Calculated properties

formula & space group & system & lab value & theory & remark & maximum spin magnetic moment on a single atom [Bohr magnetons] \\
\hline
triclinic TaBiO$_4$ & - & Nb on the Bi site ($\mathrm{Nb_{Bi}}$) (site 1 of 2), 1-in-4 replacement & - & PBE0 & doubtful: differences from other cells or methods may come from unequal k-meshes, smearings or other settings & 1.177 \\
YZnPS & - & neutral P-on-S antisite in a sheet, 32-atom cell & - & HSE06 & doubtful: differences from other cells or methods may come from unequal k-meshes, smearings or other settings & 0.534 \\
orthorhombic TiYO$_3$ & - & - & ordered moment = 0.753 μB (for Ti, the component along the 7.6 Å axis, at 2 K, by neutron diffraction, on a powder) & r2SCAN & - & 0.713 \\
MnSc$_3$Mg$_2$S$_8$ & R$\bar{3}$m & - & - & HSE12s & - & 4.318 \\
MnHf$_3$N & Cmcm & (1 1 0) face, 6.2 Å slab & - & HSE06 & - & 4.429 \\
NiPtO$_2$ & - & (11$\bar{2}$0) slab, approximately 7 Å thick, indexed in the ordered unit cell, with Cr on the outermost Ni sites & - & HSE06 & doubtful: the result may have an error that comes from the set-up or the analysis & 2.451 \\
Al$_2$NP & P3m1 & neutral N vacancy ($\mathrm{V_{N}}$) (site 1 of 2), 32 atoms/cell & - & r2SCAN+D3(BJ) & - & 0.053 \\
RuAgCsBr$_6$ & P312 & - & - & TASK & - & 1.312 \\
CoAuO$_2$ & R$\bar{3}$m & (11$\bar{2}$0) face, 10.0 Å slab & - & r2SCAN & - & 2.646 \\
Hf2VSe3Te3 & Cm & sheet, 2 layers & - & HSE06+D3(BJ) & - & 1.848 \\
AgNiO2 & - & (001) film, about 7 Å thick (on the ordered crystal's own axes) & - & r2SCAN & - & 0.919 \\
MnSb2O6 & P-31m & - & MnSb2O6 (trigonal chiral P321): ordered moment = 4.6 μB (for Mn, 2.6 K, neutron powder diffraction) & LDA+U & - & 4.674 \\
MnTa2F12 & P-1 & sheet, 1 layer & - & HSEsol & - & 4.448 \\
Ca2CuF8 & C2/m & (100) surface, 13.3 Å film & - & PBEsol & - & 0.522 \\
AlGa$_5$P$_3$As$_3$ & P3m1 & neutral As vacancy ($\mathrm{V_{As}}$) (site 1 of 3), 36 atoms/cell & - & r2SCAN & - & 0.112 \\
VNbLi$_2$Se$_4$ & P$\bar{6}$m2 & (11$\bar{2}$0) face, 3.4 Å slab & - & HSE06 & - & 2.006 \\
CsH$_2$N & P1 & neutral Cs vacancy ($\mathrm{V_{Cs}}$), 52 atoms/cell & - & r2SCAN & doubtful: the result may have an error that comes from the set-up or the analysis & 0.057 \\
GdNaSe$_2$ & R$\bar{3}$m & (11$\bar{2}$0) face, 4.1 Å slab & - & HSE06 & - & 7.040 \\
AlGa$_3$P$_4$ & I2$_1$2$_1$2$_1$ & neutral P vacancy ($\mathrm{V_{P}}$) (next to 4 Ga), 32 atoms/cell & - & r2SCAN & - & 0.075 \\
o-FeLuO$_3$ & - & (1 0 0) face, 8.3 Å slab & - & r2SCAN & - & 4.048 \\
Bi$_2$MnSe$_4$ & I4$_1$/amd & - & Bi2MnSe4 (C2/m): ordered moment = 3.45 μB (single crystal, for Mn, 4.2 K, single-crystal neutron diffraction) & r2SCAN & - & 4.265 \\
YS & - & (001) slab, about 11 Å thick, with gadolinium in place of the outermost yttrium & - & HSE06 & - & 6.925 \\
MnCaCsCl$_6$ & C2 & (1 0 0) face, 6.9 Å slab & - & LDA & - & 3.675 \\
Mo$_2$FeKO$_8$ & P$\bar{3}$m1 & - & - & r2SCAN & - & 4.076 \\
CrRbCl$_3$ & C2/c & (1 1 0) face, 12.0 Å slab & - & r2SCAN & not the ground state & 3.586 \\
Nb4Co5Sb5 & I-4 & Ti substituting for Nb, 1 in 8 & - & r2SCAN & - & 0.168 \\
Gd3CuO6 & P-1 & (110) surface, 11.8 Å film & - & r2SCAN & - & 6.908 \\
CuSiO$_3$ & Pmma & - & - & r2SCAN & not the ground state & 0.722 \\
RuNiLaBaO$_6$ & I$\bar{4}$ & (1 0 0) face, 11.1 Å slab & - & PBEsol & - & 1.479 \\
Gd2S3 & Pnma & - & - & HSE12 & - & 7.022 \\
Cr$_2$La$_3$N$_6$ & I4/mmm & (1 0 1) face, 3.7 Å slab & - & PBEsol+SOC & doubtful & 1.375 \\
UCs$_2$I$_4$Br$_2$ & I4/mmm & - & - & PBEsol+U & - & 2.122 \\